First-principles data

CrTiN (P3m1) by PET-OMat-S (machine-learned potential) → arithmetic mean of the Voigt and Reuss shear moduli 88.08 GPa, aggregate Young's modulus Y (VRH) 229.4 GPa, stiffness matrix element C11 386.5 GPa, stiffness matrix element C12 83.27 GPa, stiffness matrix element C13 107.2 GPa, stiffness matrix element C33 370.9 GPa
ordered Hg₀.₅Cd₀.₅Se₀.₅Te₀.₅ (Amm2) by PBE → atomic volume 28.9 Å³/atom
BiTeCl (P63mc), +0.75% uniaxial strain along [0001] by r2SCAN+D3(BJ) → CBM effective mass 0.21 m_0 [experimental value: BiTeCl (P63mc): electron mass 0.2 m_e (doped, in the basal plane, Shubnikov-de Haas oscillations)]
ScAl5N6 (R32) by MACE-MPA-0+D3(BJ) (machine-learned potential) → lowest Γ-point phonon frequency excluding acoustic modes (imaginary reported as negative) 132.2 1/cm
Cu3Ge (P-6m2) by PBEsol → formation energy per atom 0.13 eV atom⁻¹
Cu₄PtCo₂ (R3m), -3.6% biaxial strain in the (0001) plane by MACE-MPA-0 (machine-learned potential) → atomic volume 11.9 Å³/atom
SnTiS₄, isolated sheet, -3% biaxial strain in its plane by PBE → E_vac − E_F 6.13 eV
Mo₂NbTi (Imm2), +1.6% uniaxial strain along [100] by PET-OMat-S (machine-learned potential) → energy difference ΔE with respect to the unstrained lattice 2.654 meV/atom, axial stress under uniaxial loading (tensile positive) 3.226 GPa
AlGaMg₃O₆ (R3m), +1.5% uniaxial strain along [0001], other dimensions held by r2SCAN+rVV10 → CBM effective mass 0.36 m_0
Ni₂Rh₃La₂B₄ (Fmmm) by PBE → magnetic moment per atom 0.00 Bohr magnetons per atom
Co2NiSi6 (P-3m1) by MS2 (remark: doubtful: it includes the strain energy of another functional's geometry) → formation energy per atom -0.30 eV atom⁻¹
Ti₂SnBa₃O₉ (P4/mmm), +1% biaxial strain in the (100) plane by rigid-ion Morse (force field) → energy difference ΔE with respect to the unstrained lattice 1.980 meV/atom, average in-plane stress (σ_xx + σ_yy)/2 (tensile > 0) 2.356 GPa
Al₄Ba (I4/mmm), at 2 GPa by revPBE → electronic DOS in a window of about ±0.2 eV centered on the Fermi energy 0.264 states/eV per atom
AgCl (F4̄3m), +1% uniaxial strain along [110] by RPBE → atomic volume 30.0 Å³/atom [experimental value: unstrained AgCl (Fm-3m): volume 21.33 Å³/atom (diffraction)]
W₂Hf₂SrS₆ (P4/mmm) by PET-OMAD-S (machine-learned potential) → B_0 102 GPa
Ni₉PtFeMn (P3m1), -2.4% biaxial strain in the (0001) plane by MACE-MPA-0 (machine-learned potential) → atomic volume 11.3 Å³/atom
SnPbO₂ (P4mm), +0.5% uniaxial strain along [110] by HSE06@PBE → theoretical lowest direct band-gap energy E_dir 2.486 eV
ZrCl, isolated sheet, -0.8% biaxial strain in its plane by LDA → E_vac − E_F 4.09 eV
ZrCl₄ (P2/c), -2.4% biaxial strain in the (010) plane by PBE+D3(BJ) → energy difference ΔE with respect to the unstrained lattice 3.437 meV/atom, average in-plane stress (σ_xx + σ_yy)/2 (tensile > 0) -0.760 GPa
ordered Sc₀.₅In₀.₅N (R3̄m), -1% biaxial strain in the (0001) plane by MACE-MPA-0 (machine-learned potential) (remark: without LO-TO splitting) → top zone-centre optical mode 508 1/cm
O3-CoLiO₂ by r²SCAN (remark: without LO-TO splitting) → top zone-centre optical mode 609 1/cm [experimental value: highest zone-centre phonon 595 cm⁻¹ (rhombohedral layered, Raman spectroscopy)]
ordered In₀.₅Ga₀.₂₅Al₀.₂₅P (P4̄m2), +1% biaxial strain in the (001) plane by GW (G₀W₀@PBE) → theoretical E_g 1.92 eV [experimental value: unstrained In0.5Ga0.25Al0.25P (alloy, F-43m): band gap 2.25 eV (disordered alloy, at direct-indirect crossover composition)]
CdI2-type SiS₂ by HSE06@PBE → theoretical E_g 2.17 eV
SiO₂ (P6₂22), -2.4% biaxial strain in the (0001) plane by r²SCAN → CBM effective mass 0.52 m_0 [experimental value: SiO2 (amorphous): electron mass 0.5 m_e (film, tunnelling effective mass, thermally grown thin oxide, Fowler-Nordheim tunnelling)]